AgVLu (Fmm2), in the LuVCd lattice / GGA-PBE / density of states within about 0.4 eV of the Fermi energy 0.955 states/eV per atom / largest atomic spin magnetic moment 2.494 μ_B
sodalite-type Al6Ca4O13, (001)-plane biaxial strain: -3%, cell clamped out of plane / GGA-PBE / conduction-band effective mass 0.47 m_e
HfFe2SrO6 (R32) / GGA-PBEsol / magnetization M 0.60 Bohr magnetons per atom
Cu3AuOS (R3m) / r²SCAN / computed energy band gap 1.34 eV
ordered Si0.75Ge0.25O2 (C2) / GGA-PBEsol / atomic volume 14.5 Å^3/atom
Mg3F2Br4 (I4/mmm), under biaxial strain of +2.4% in the (001) plane / GGA-PBEsol / unit-cell parameter a 7.909 Å / lattice constant c 7.540 Å / D_calc 3.032 g cm⁻³ / mean nearest-neighbor separation 2.259 Å / minimum first-shell coordination distance d_min of F 1.885 Å / distance from F to its farthest first-shell neighbor 1.885 Å
ordered Ca0.5Sr0.5O2 (C2/m) / r2SCAN+D4 / atomic volume 13.4 Å^3/atom
In8AuCuMn2 (P422), under uniaxial strain of -1% in the [110] direction / GGA-PBE / atomic volume 21.3 Å^3/atom
Mo4Se4TeS3 (Cm), +3% uniaxial strain along [100] / PBE+D3(BJ) / unit-cell parameter a 26.88 Å / lattice parameter b 3.252 Å / lattice constant c 5.616 Å / D_calc 6.416 g cm⁻³ / mean nearest-neighbor separation 2.490 Å / minimum first-shell coordination distance d_min of Se 2.520 Å
CsCuCl3 (C2221), +1% biaxial strain in the (001) plane, other dimensions held / HSE / computed smallest direct gap 0.833 eV [experiment: CsCuCl3 (hexagonal, P6122): optical gap 2.2 eV (film, 298 K, direct, UV-Vis Tauc plot)]
ordered Sn0.125Si0.875 (P3m1), under uniaxial strain of +1.2% in the [0001] direction / GFN1-xTB (tight binding) / E_strain 1.594 meV per atom / uniaxial stress σ (positive in tension) 1.626 GPa
InHf2C MAX phase / PW91 / density of states within about 0.2 eV of the Fermi energy 0.252 states/eV per atom
NiAs-type NiTe (P63/mmc), -2% uniaxial strain along [0001] / GGA-PBEsol / atomic volume 17.5 Å^3/atom [experiment: unstrained NiTe (P63/mmc): volume 18.45 Å³/atom (diffraction)]
SnSi11 (C222), at 12 GPa / SCAN / density of states within about 0.4 eV of the Fermi energy 0.327 states/eV per atom
Ag6SiWO8 (R3) / GGA-PBE / computed energy band gap 0.74 eV
gamma-TiH (P42/mmc), -1.2% biaxial strain in the (001) plane / GGA-PBEsol (remark: without LO-TO splitting) / highest phonon wavenumber at q = 0 (without LO–TO splitting) 1483 cm^-1
ordered ReS1.5Se0.5 (P3m1) / PBE+D3(BJ) / atomic volume 17.3 Å^3/atom
HfSrC3N6 (R3) / PET-OMAD-S (machine-learned potential) / atomic volume 15.9 Å^3/atom
TiPbO2Se (P4/mmm), in the PbTiO2S lattice / LDA (remark: doubtful) / density of states within about 0.2 eV of the Fermi energy 0.101 states/eV per atom
Mo3Mn3IrPt (Pm), +3% biaxial strain in the (001) plane / PET-OMat-S (machine-learned potential) / atomic volume 14.3 Å^3/atom
IrSrBa2O6 (Fm-3m) / GGA-PBEsol / largest atomic spin magnetic moment 1.380 μ_B
NiHfGeSi (Pmn2_1), under biaxial strain of -1.2% in the (010) plane / GGA-PBEsol / unit-cell parameter a 3.832 Å / lattice parameter b 5.781 Å / lattice constant c 5.226 Å / D_calc 9.693 g cm⁻³ / mean nearest-neighbor separation 2.421 Å / minimum first-shell coordination distance d_min of Ni 2.316 Å
WCrN2 (Cm) / AM05 / density of states within about 0.2 eV of the Fermi energy 0.555 states/eV per atom / average v_F 3.753 10⁵ m/s
cubic GaN, (110)-plane biaxial strain: +2.4%, cell clamped out of plane / GGA-PBEsol / E_strain 17.65 meV per atom / direction-averaged in-plane stress σ_ip (positive for tension) 10.02 GPa